Computed values

Pb2ScSbO6 in Imm2
functional: LDA
average volume per atom: 13.3 Å³ per atom

TiSiO4 in P2, biaxially strained by +3% in the (010) plane
functional: rigid-ion Morse (force field)
average volume per atom: 16.5 Å³ per atom

SnGe3Se2Te2 in C2/m
functional: PBE
average volume per atom: 26.5 Å³ per atom

YCd3 in Fm-3m, at 1 GPa
functional: PET-OMat-S (machine-learned potential)
average volume per atom: 22.9 Å³ per atom
expt.: YCd3 (Fm-3m) at ambient pressure: volume = 25.45 Å³/atom (diffraction)

PtCoSi4 in R-3m
functional: PET-OMat-S (machine-learned potential)
average volume per atom: 14.5 Å³ per atom

CuPt-ordered In2PAs in R3m
functional: GFN1-xTB (tight binding)
average volume per atom: 27.2 Å³ per atom

W3MoTe8 in P-6m2, +1.2% uniaxial strain along [11-20]
functional: rev-vdW-DF2
average volume per atom: 25.6 Å³ per atom

Mo2GaC MAX phase in P63/mmc, +1.2% biaxial strain in the (0001) plane
functional: PBEsol
average volume per atom: 13.1 Å³ per atom

Hf3S4Se2 in P3m1
functional: vdW-DF-cx
average volume per atom: 22.6 Å³ per atom

orthorhombic SiS2
functional: r²SCAN+rVV10
average volume per atom: 24.2 Å³ per atom
expt.: volume = 24.96 Å³/atom (diffraction)

Li4H3O3Cl in P2_1/m
functional: MACE-MPA-0 (machine-learned potential)
average volume per atom: 12.1 Å³ per atom

Al6Cu2NiMn3 in P2/m, at a pressure of 1.5 GPa
functional: SevenNet-0 (machine-learned potential)
average volume per atom: 12.7 Å³ per atom